Calculated properties

Within SCAN, Zr3Hg (Pm-3n) is found to have a calculated energy gap of 0.00 eV.

wurtzite MgS (P63mc) was studied in RS-DDH, where its calculated energy gap equals 5.31 eV.

SnTeSe (P1) was studied in hybrid DFT (HSE06), where its calculated energy gap equals 0.00 eV.

AgPt2Zn2Ga2 (R-3m) was studied in hybrid DFT (HSE06), where its calculated energy gap equals 0.00 eV.

ε-zirconium(II) hydride (I4/mmm) was studied in hybrid DFT (HSE06), where its calculated energy gap equals 0.00 eV.

Within DFT-LDA, TiIr4Al5 (P4/mmm) is found to have a calculated energy gap of 0.00 eV.

Within hybrid DFT (HSE06), Zr3Nb3Ir2 (R32) (on the lattice of Ti3Nb3Ir2) is found to have a calculated energy gap of 0.00 eV.

Within HSE12s, InAlSb2 (P3m1) (+1.5% biaxial strain in the (11-20) plane) is found to have a calculated energy gap of 0.79 eV.

TiPd2Cd (P4/mmm) (on the lattice of TiPd2In) was studied in HISS, where its calculated energy gap equals 0.00 eV.

Within rVV10, 2H-vanadium(IV) selenide is found to have a calculated energy gap of 0.00 eV.

Bi2SiO5 (Cmc21) (-2% uniaxial strain along [100]) was studied in DFT (r2SCAN), where its calculated energy gap equals 3.18 eV.

Within HISS, dilithium oxide (P42/mnm) is found to have a calculated energy gap of 6.00 eV. In experiments on Li2O (Fm-3m), the band gap is 8.0 eV.

Within DFT (PBEsol), Sc2GaN3 (C2/c) (in the unit cell of Sc2InN3) is found to have a calculated energy gap of 0.98 eV.

Within DFT-LDA, NaZnAs (P4/nmm) is found to have a calculated energy gap of 0.31 eV.

Within hybrid DFT (HSE06), Rb3TaSe2Po2 (Fmm2) is found to have a calculated energy gap of 2.12 eV.

zinc-blende ZnS ((111) biaxial strain, ε = -3%) was studied in HSEsol, where its calculated energy gap equals 3.25 eV. In the lab, unstrained ZnS (sphalerite, F-43m) shows a band gap of 3.54 eV (298 K).

LaInGe (C2/m) was studied in mBEEF, where its calculated energy gap equals 0.00 eV.

Within hybrid DFT (HSE06), Sc2AlN3 (Cmcm) is found to have a calculated energy gap of 1.49 eV.

α-germanium(II) telluride (R3m) was studied in hybrid DFT (HSE06), where its calculated energy gap equals 0.93 eV. In experiments on it, the optical gap is 0.5 eV.

TaPd (P4/mmm) was studied in hybrid DFT (HSE06), where its calculated energy gap equals 0.00 eV.

Within HISS, ordered Cd0.8Zn0.2S0.8Te0.2 (I-4m2) is found to have a calculated energy gap of 1.63 eV.

Within hybrid DFT (HSE06), AlGa2AsO7 (Cm) is found to have a calculated energy gap of 5.08 eV.

ordered Mg0.5Cd0.25Zn0.25Se (Cm) ((001) biaxial strain, ε = +0.8%) was studied in DFT (PBEsol), where its calculated energy gap equals 1.51 eV.

Within HSE12s, ordered In0.4Ga0.6P0.8As0.2 (R3m) is found to have a calculated energy gap of 1.09 eV.